First-principles data

Crystal, Space group, System, Method, Remark, Result, observed
beta-CuAlO2, -, "(100) face, 7.8 Å slab", PBEsol, -, electron affinity 3.98 eV, -
HfNi, -, "(001) film, about 10 Å thick, with Zr for the outermost Hf", PBE, -, mean distance to the nearest neighbour 2.596 Å; height between the outermost atoms 8.037 Å; distance from a replaced site to the nearest atom of the rest of the film 2.578 Å, -
SbTaSe4, "Cm, monoclinic", "nanosheet, 1L", PBE+D3(BJ), -, mean distance to the nearest neighbour 2.628 Å; height between the outermost atoms 3.414 Å; lattice constant a 3.525 Å; lattice constant b 6.648 Å, -
SrGaSiH, "P3m1, trigonal", "(11-20) face, 6.3 Å slab", HSE06@PBE, -, ionization potential 4.13 eV, -
Hg2ZnSeTe2, "I-4m2, tetragonal", "(100) face, 9.0 Å slab", PBE, -, surface energy 0.14 J/m2, -
ordered Si0.5Ge1.5N2O, "P1, triclinic", -, LDA, -, volume 12.8 Å³/atom, -
rock salt ZrN, "Fm-3m, cubic", "(001) face, 13.8 Å slab", revPBE, doubtful: it includes the strain energy of another functional's geometry, surface energy 1.17 J/m2, -
CrMnTe2, "P-3m1, trigonal", "(11-20) face, 8.4 Å slab", PET-OMat-S (machine-learned potential), -, surface energy 0.44 J/m2, -
In3Ga3P2As4, "C222, orthorhombic", -, r2SCAN, -, hole mass (harmonic mean over directions) 0.075 m_e, -
Ba3P4, "Cc, monoclinic", "Ba_i[0] defect, supercell size: 28 atoms, chemical potential limit: P-rich", PBEsol, doubtful: it includes the strain energy of another functional's geometry, formation energy 3.22 eV, -
δ′-Ti2N, -, "(110) face, 5.8 Å slab", PBE, -, work function 3.13 eV, -
hexagonal Na2CO3, -, -, r2SCAN, -, calculated band gap 4.03 eV, -
sinoite (Si2N2O), -, -, PBEsol, -, lattice constant a 8.926 Å; lattice constant b 5.520 Å; lattice constant c 4.867 Å, "a = 8.872, b = 5.492, c = 4.849 Å (diffraction, on the paper's own axes)"
NbSSe, "P63mc, hexagonal", "nanosheet, 3-layer-thick film", WC, -, calculated band gap 0.00 eV, -
RuIrZnSn, P4mm, "(110) surface, 4.4 Å film", PBEsol, -, mean distance to the nearest neighbour 2.600 Å; distance between the film's outermost nuclei 2.935 Å; shortest distance between two atoms 2.527 Å, -
ordered LiZn0.5Cd0.5As, "P-4m2, tetragonal", -, PBE+D3(BJ)+U, -, energy of mixing from LiCdAs and LiZnAs in the F-43m structure 7.348 meV/atom, -
ZrTi2N3, "I4/mmm, tetragonal", "V_Ti[0] defect, 30-atom supercell", r²SCAN+D3(BJ), -, density of states within about 0.4 eV of the Fermi level 0.271 states/eV per atom, -
ZrSn2S3Se3, "Cm, monoclinic", -, rev-vdW-DF2, doubtful: the gap is so narrow that the bands may be inverted, electron effective mass 0.73 m_e, -
Fe2PtCo, "Pmmm, orthorhombic", "(110) face, 6.3 Å slab", PBEsol, -, magnetic moment 2.00 μB/atom, -
L10 NiFe, P4/mmm, "(110) surface, 7.1 Å film", MACE-MPA-0 (machine-learned potential), -, surface energy 2.57 J/m2, -
c-In2O3, -, -, r2SCAN, -, lattice constant a 10.18 Å, a = 10.118 Å (bcc cubic)
CsHgF3, "P4/mmm, tetragonal", "V_F[0] defect (site 1 of 2), biaxially strained by +2% in the (001) plane, cell of 30 atoms", PBE, -, calculated widest gap near the Fermi level 0.557 eV; calculated gap between filled and empty levels 0.000 eV, -
CuO, P42/mmc, "(101) surface, 7.7 Å film", r2SCAN, -, density of states within about 0.2 eV of the Fermi level 0.691 states/eV per atom, -
In3AsSb2, P3m1, "(11-20) surface, 4.5 Å film", PBEsol, -, surface energy 0.38 J/m2, -
Pb3Si2C, "I-4m2, tetragonal", -, LDA, -, density of states within about 0.2 eV of the Fermi level 0.228 states/eV per atom, -
GaAlNP, "Cm, monoclinic", "(010) face, 3.5 Å slab", PBE+D3, doubtful: it includes the strain energy of another functional's geometry, surface energy 0.76 J/m2, -
PtCuAl4, "I422, tetragonal", "Cu_Al[0] defect, 24-atom supercell", PBEsol, -, mean outward shift of the defect site's first shell of neighbours -0.024 Å; largest shift of a host atom 0.141 Å, -
NbVO5, "Cm, monoclinic", "(010) face, 9.3 Å slab", PBE, -, ionization potential 6.77 eV, -
InGaAsSb, R3m, "Sn substituting for As, 1 in 7", LDA, -, density of states within about 0.4 eV of the Fermi level 0.144 states/eV per atom, -
Sn2SiGe3, Cm, -, PET-OMat-S (machine-learned potential), without LO-TO splitting, highest zone-center phonon 357 cm-1, -
ordered BiSbSeS0.5Te1.5, -, nanosheet, PBE, doubtful, ionization potential 5.32 eV, -
PbCdTe2, R-3m, "(11-20) surface, 6.7 Å film", RPBE, doubtful: the gap is so narrow that the bands may be crossed or inverted, calculated band gap 0.10 eV, -